Computed values

- ordered Si3.5Ge2.5C (C2): SCAN+rVV10 (remark: doubtful: it includes the strain energy of another functional's geometry) formation energy 0.1 eV per atom
- intermetallic ScTa3Nb5 (Imm2): PET-OMAD-S (machine-learned potential) formation energy 0.1 eV per atom
- Sc3Au2Al2Zn2 (Cm): r2SCAN+SOC formation energy -0.7 eV per atom
- indium gallium aluminum antimonide (In2Ga3AlSb6) (P-4m2): vdW-DF3-opt1 (remark: doubtful: it includes the strain energy of another functional's geometry) formation energy -0.1 eV per atom
- tungsten silicide (W3Si4) (I4/mmm): PBEsol formation energy -0.4 eV per atom
- NbCrMo (Imma): r²SCAN formation energy 0.1 eV per atom
- intermetallic CoPtNi2Al4 (P4mm): LDA (remark: doubtful: it includes the strain energy of another functional's geometry) formation energy -0.7 eV per atom
- InGa3Al4SbAs7 (P1): PET-OMAD-S (machine-learned potential) formation energy -0.3 eV per atom
- Ba4Sr4SiGe3 (P-43m): HSE06 formation energy -0.5 eV per atom
- lanthanum sesquioxide (Pnma): MACE-MPA-0 (machine-learned potential) formation energy -3.5 eV per atom [measured: La2O3 (P-3m1): formation enthalpy = -1790 kJ/mol (298 K, thermochemical tables)]
- CaIn2TeS3 (C2): PET-MAD-S 1.6+D3(BJ) (machine-learned potential) formation energy -1.1 eV per atom
- SrAl2Ge2O8 (P-3): r²SCAN formation energy -2.7 eV per atom
- V2Pt3S3Se7 (Cm): HSE06+D3(BJ) (remark: doubtful: it includes the strain energy of another functional's geometry) formation energy -0.6 eV per atom
- potassium tungsten sulfide (K3WS4) (I-43m): r2SCAN+SOC (remark: doubtful: it includes the strain energy of another functional's geometry) formation energy -1.1 eV per atom
- La2STe2 (Cmc21): PET-MAD-S 1.6 (machine-learned potential) formation energy -2.1 eV per atom
- intermetallic Ta10IrPd (P-1): r²SCAN formation energy -0.2 eV per atom